First-principles data

* yttrium niobium oxide YNbO4 [P-4m2, No. 115], at 15 GPa: SCAN average volume per atom 11 Å3/atom; vs measured: YNbO4 (C2/c) at ambient pressure: volume 12.36 Å³/atom (diffraction)